First-principles data

With DFT-PBEsol, we obtain for Zn2CdHgS3Se [Pm, monoclinic] (+1.2% biaxial strain parallel to (001)) a volume per atom of 23.0 Å^3/atom.
With DFT-HSE06, we obtain for Ga3P2As [Pmn21] a computed minimum direct band gap of 2.063 eV.
With DFT-r2SCAN, we obtain for SnGeBi2Te5 [R3m, rhombohedral] a computed bandgap energy of 0.36 eV.
Calculations on SiO2 [P-3m1, trigonal] with rVV10 yield a computed minimum direct band gap of 5.844 eV. As measured, SiO2 (P42/mnm) has an optical gap of 8.75 eV (single crystal, 290 K, optical absorption threshold).
Calculations on FeSi-type RuGe with DFT (LDA) (remark: without LO-TO splitting) yield a highest Γ-point phonon frequency of 306 cm⁻¹.
With vdW-DF-cx, we obtain for Pb2Mg2STe2Se [Amm2, orthorhombic] (remark: doubtful: the gap is so narrow that the bands may be crossed or inverted) a computed minimum direct band gap of 0.778 eV.
Calculations on MgZn3S2Te2 [C2] (+1.6% uniaxial strain along [100], other dimensions held) with DFT-PBEsol yield a softest optical mode frequency at q = 0 (negative if unstable) of 65.14 cm⁻¹.
Calculations on InBiOTe [Cmme, orthorhombic] (external pressure of 1.5 GPa) with DFT-r2SCAN yield an average DOS within approximately ±0.2 eV of the Fermi level of 0.408 states/eV per atom.
With r2SCAN-L, we obtain for Sc3NiAl5 [P-62m, hexagonal] (same cell size and shape as La3NiAl5) an average DOS within approximately ±0.2 eV of the Fermi level of 0.442 states/eV per atom.
With DD-r2SCANH, we obtain for Ag2VPO6 [C2/m, monoclinic] (-1% biaxial strain parallel to (010)) a computed bandgap energy of 3.73 eV.
With r2SCAN+SOC, we obtain for Ta3N [P-6m2] a volume per atom of 14.7 Å^3/atom.
With PET-MAD-S 1.6 (machine-learned potential), we obtain for Sn2S5 [C2/m, monoclinic] a softest optical mode frequency at q = 0 (negative if unstable) of -321.8 cm⁻¹.
Calculations on Ti2NbPt [Fm-3m, cubic] with DFT-PBEsol yield an average DOS within approximately ±0.2 eV of the Fermi level of 0.979 states/eV per atom, a ⟨v_F⟩ of 2.890 10⁵ m/s, a G_VRH of 74.60 GPa, a Young's modulus (Voigt–Reuss–Hill average) of 197.6 GPa, an elastic stiffness coefficient c11 of 309.4 GPa and an elastic stiffness coefficient c12 of 126.5 GPa.
With DFT-r2SCAN, we obtain for CaPtMnSi2 [I-4m2, tetragonal] (remark: without LO-TO splitting) a highest Γ-point phonon frequency of 375 cm⁻¹.
Calculations on MnGaP2O8 [C2] with BEEF-vdW (remark: doubtful) yield a CBM effective mass of 6.61 m_0.
With DFT-PBEsol, we obtain for SrMgAgZn [R3m, rhombohedral] a (ρλ)_avg over directions of 13.46 10⁻¹⁶ Ω m², a basal-plane ρλ of 12.04 10⁻¹⁶ Ω m², a ρλ along the c-axis of 17.64 10⁻¹⁶ Ω m², a Voigt-Reuss-Hill Poisson ratio ν_VRH of 0.290, a v_L (polycrystal) of 3.556 km s⁻¹ and a transverse acoustic velocity v_T in polycrystalline form of 1.935 km s⁻¹.